DFT results

compound; symmetry; case; theory; remark; maximum zone-center phonon frequency (no LO-TO splitting) [cm⁻¹]; experiment
KAuS; No. 63; -; PBEsol; without LO-TO splitting; 333; -
MgSe; P42/mnm; -; BEEF-vdW; without LO-TO splitting; 302; -
Al4BAs3Sb2; No. 160; -; PET-OMat-S (machine-learned potential); without LO-TO splitting; 593; -
LuAuSi; P63mc; -; MACE-MPA-0 (machine-learned potential); without LO-TO splitting; 272; -
Ge5Si2C; P3m1; -1.5% uniaxial strain along [11-20]; PBEsol; without LO-TO splitting; 729; -
In4AlAs5; No. 44; -; r2SCAN; without LO-TO splitting; 341; -
BaSnF4; No. 38; -; SG4; without LO-TO splitting; 336; BaSnF4 (P4/nmm): highest zone-centre phonon = 467 cm⁻¹ (powder, Raman at ambient pressure)
Al3BP2As2; No. 25; -; GFN1-xTB (tight binding); without LO-TO splitting; 564; -
Sn6SiO8; No. 216; at 10 GPa; r2SCAN; without LO-TO splitting; 939; -
In3Ga2Al2P7; No. 119; -; PET-OMAD-S (machine-learned potential); without LO-TO splitting; 436; -
Hf3AlN2; Immm; -; PBEsol; without LO-TO splitting; 551; -
Zr3Hf2NbN6; No. 156; -; MACE-MPA-0 (machine-learned potential); without LO-TO splitting; 485; -